Computed values

| compound | symmetry | system | expt. | theory | remark | result |
|---|---|---|---|---|---|---|
| CaCdSn2 | P4/mmm, No. 123 | biaxial ε∥ = -1.2%, (001) plane | - | PBE+SOC | - | calculated band gap 0.00 eV |
| Mg2ZnO3 | P-3m1, No. 164 | - | - | HSE06 | - | calculated smallest direct gap 5.059 eV |
| WZrSe4 | P3m1, No. 156 | - | - | rVV10 | - | volume 23.8 Å³/atom |
| WGeSi | I4mm | -0.75% biaxial strain in the (001) plane | - | PBE | - | lattice constant a 3.261 Å; lattice constant c 8.108 Å; density 10.96 g/cm³; mean distance to the nearest neighbour 2.644 Å; shortest distance from Ge to its first shell of neighbours 2.656 Å; longest distance from Ge to its first shell of neighbours 2.696 Å |
| BaBrI | F-43m, No. 216 | at a pressure of 2 GPa | BaBrI (Pnma) at ambient pressure: optical gap = 5.3 eV (78 K) | HSE06 | - | calculated band gap 5.18 eV |
| Sc2InAl2N5 | Immm | at 4.5 GPa | - | LDA | - | calculated smallest direct gap 1.478 eV |
| CrSBr | Pmmn | - | saturation moment per atom = 0.9167 μB (orthorhombic layered van der Waals, single crystal, in a saturating field, magnetization) | PBE | - | net moment 1.00 μB/atom |
| AgCu2Ga | F-43m | - | - | MACE-MPA-0 (machine-learned potential) | - | energy of formation 0.02 eV/atom |
| Sr2ZnReO6 | Fm-3m, No. 225 | - | - | PBE | - | net moment 0.10 μB/atom |
| tetragonal WSi2 | - | ε_[001] = +1%, uniaxial | - | LDA (VWN) | - | density of states within about 0.2 eV of the Fermi level 0.094 states/eV per atom |
| Ti8CN3 | C222 | +3.6% biaxial strain in the (001) plane | - | r2SCAN | - | density of states within about 0.4 eV of the Fermi level 0.495 states/eV per atom; energy relative to the unstrained cell 30.19 meV/atom; mean in-plane stress, positive in tension 10.22 GPa |
| TiSnS4 | - | atomically thin sheet, cell parameters taken from ZrSnS4 | - | PW91 | - | calculated smallest direct gap 0.633 eV |
| ordered Mg0.25Zn0.75O | Pmm2, No. 25 | - | - | PBE | - | lattice constant a 3.277 Å; lattice constant b 6.537 Å; lattice constant c 4.605 Å; density 4.788 g/cm³; mean distance to the nearest neighbour 1.994 Å; shortest distance from O to its first shell of neighbours 1.980 Å |
| ScAlO3 | Cm | - | - | PBEsol | - | energy of formation -3.22 eV/atom |
| SnSb2S2Te2 | - | atomically thin sheet, strained +1% along both in-plane axes | - | PBEsol | - | lowest optical phonon at the zone centre (negative if imaginary) 32.65 cm⁻¹ |
| TiN | - | cell parameters taken from VN | unstrained TiN (Fm-3m): shear modulus = 173 GPa (Brillouin scattering), Young's modulus = 440 GPa, Poisson's ratio = 0.19 (polycrystal, 298 K); unstrained TiN (cubic, Fm-3m): C11 = 625 GPa, C12 = 171 GPa, C44 = 163 GPa | MACE-MPA-0 (machine-learned potential) | - | shear modulus (Hill average) 260.0 GPa; Young's modulus (Hill average) 666.1 GPa; elastic constant C11 1043 GPa; elastic constant C12 239.8 GPa; elastic constant C44 193.0 GPa; Poisson's ratio (Hill average) 0.281 |
| La2PtSi6 | Amm2, No. 38 | - | - | r2SCAN | - | density of states within about 0.2 eV of the Fermi level 0.324 states/eV per atom |
| Hg | P6/mmm, No. 191 | ε_[0001] = +1.6%, uniaxial | - | r2SCAN+D3(BJ) | doubtful | density of states within about 0.2 eV of the Fermi level 0.155 states/eV per atom |
| ordered Ge0.5Si0.5O2 | C2, No. 5 | biaxial ε∥ = -3.6%, (001) plane | - | PBE | - | volume 15.1 Å³/atom |
| Tl2Y2S3O | Pm, No. 6 | - | - | MACE-MPA-0 (machine-learned potential) | - | bulk modulus 31 GPa |
| ordered W0.5Mo0.5Se2 | P-6m2, No. 187 | biaxial ε∥ = +1%, (0001) plane | W0.5Mo0.5Se2 (monolayer, P63/mmc): optical gap = 1.65 eV (monolayer, 12 K, photoluminescence) | r2SCAN | - | calculated band gap 0.96 eV |
| ordered Hf0.5Ti0.5S2 | P-4m2, No. 115 | - | - | PBE | doubtful: the gap is so narrow that the bands may be inverted | hole mass (harmonic mean over directions) 0.279 m_e |
| Sn3Sb2 | Pn-3m, No. 224 | under biaxial strain of +2% in the (001) plane, other dimensions fixed | - | PBE | doubtful: the k-mesh, or the interpolation on it, may be too coarse | density of states within about 0.2 eV of the Fermi level 0.299 states/eV per atom |
| Ag2AuIn3Sn2 | Pm | on the lattice of Ag2CuIn3Sn2 | - | PBE | - | density of states within about 0.2 eV of the Fermi level 0.353 states/eV per atom |